Computed values

rVV10 predicts that S3Sn2 (C2/m) (remark: doubtful: it relaxed to a cell whose proportions differ from the given one's by over 8%; without LO-TO splitting) has a top zone-centre optical mode of 270 cm-1.
rev-vdW-DF2 predicts that HgNi (Pm-3m) (-2.25% biaxial strain in the (001) plane) (remark: without LO-TO splitting) has a top zone-centre optical mode of 184 cm-1.
LDA gives B1 GaN (-3% biaxial strain in the (111) plane) (remark: doubtful: the pseudopotential, basis or grid may have caused an error; without LO-TO splitting) a top zone-centre optical mode of 382 cm-1. Measurements on unstrained GaN (F-43m) find a highest zone-centre phonon of 552 cm⁻¹.
PBEsol predicts that MgO5SiZr (Cc) (remark: without LO-TO splitting) has a top zone-centre optical mode of 963 cm-1.
PBEsol gives BaCu2GeS4 (P3121) (+0.8% biaxial strain in the (0001) plane) (remark: without LO-TO splitting) a top zone-centre optical mode of 380 cm-1.
PBEsol predicts that Nb2NiOsSn2 (I-42d) (remark: without LO-TO splitting) has a top zone-centre optical mode of 253 cm-1.
SevenNet-l3i5 (machine-learned potential) predicts that BaGaZn (P-6m2) (remark: without LO-TO splitting) has a top zone-centre optical mode of 108 cm-1.
PET-OMAD-S (machine-learned potential) predicts that AuO2Sc (R-3m) (remark: without LO-TO splitting) has a top zone-centre optical mode of 652 cm-1.
rVV10 gives Se2Si (Ibam) (at 4 GPa) (remark: without LO-TO splitting) a top zone-centre optical mode of 478 cm-1. Experiment gives Se2Si (bulk chain structure of edge-sharing tetrahedra, Ibam) at ambient pressure a highest zone-centre phonon of 515 cm⁻¹ (Raman).
PET-OMAD-S (machine-learned potential) gives Au3Ge (Pm-3m) (remark: without LO-TO splitting) a top zone-centre optical mode of 130 cm-1.
HSE03 gives ω-Ta (P6/mmm) (remark: without LO-TO splitting) a top zone-centre optical mode of 154 cm-1.
PBEsol predicts that CuFeN (P4/nmm) (at 8 GPa) (remark: without LO-TO splitting) has a top zone-centre optical mode of 541 cm-1.
PBEsol gives fluorite-type NiSi2 (+1.2% biaxial strain in the (111) plane) (remark: without LO-TO splitting) a top zone-centre optical mode of 332 cm-1.
r2SCAN gives Co2LaMn2P4Y (C222) (remark: without LO-TO splitting) a top zone-centre optical mode of 430 cm-1.
HSE06 gives Cd5Se3Te2 (R3m) (+1.5% uniaxial strain along [0001], other dimensions held) (remark: without LO-TO splitting) a top zone-centre optical mode of 190 cm-1.
PET-OMat-S+D3(BJ) (machine-learned potential) predicts that GeSbSe3 (R-3) (+1% uniaxial strain along [1-100], other dimensions held) (remark: without LO-TO splitting) has a top zone-centre optical mode of 305 cm-1.
PBEsol gives L12 PtNi3 (Pm-3m) (+2% biaxial strain in the (110) plane) (remark: without LO-TO splitting) a top zone-centre optical mode of 263 cm-1.
PET-OMAD-S+D3(BJ) (machine-learned potential) predicts that AuPS2 (Cm) (+1.6% uniaxial strain along [001]) (remark: without LO-TO splitting) has a top zone-centre optical mode of 624 cm-1.
PBEsol gives In2P2Sr (R-3m) (remark: without LO-TO splitting) a top zone-centre optical mode of 272 cm-1.
r2SCAN gives Co3N (P6322) (remark: doubtful; without LO-TO splitting) a top zone-centre optical mode of 555 cm-1.
PBEsol gives Mg3Zn3SiO8 (C2/m) (remark: without LO-TO splitting) a top zone-centre optical mode of 627 cm-1.
MACE-MPA-0 (machine-learned potential) predicts that Al3Mo2Ru (P63/mmc) (remark: without LO-TO splitting) has a top zone-centre optical mode of 397 cm-1.
MACE-MPA-0 (machine-learned potential) predicts that AgCu2SbTe4 (I-42m) (+0.75% biaxial strain in the (110) plane) (remark: without LO-TO splitting) has a top zone-centre optical mode of 153 cm-1.
HSE06 gives L12 Ir3Nb (+1% uniaxial strain along [111]) (remark: without LO-TO splitting) a top zone-centre optical mode of 185 cm-1.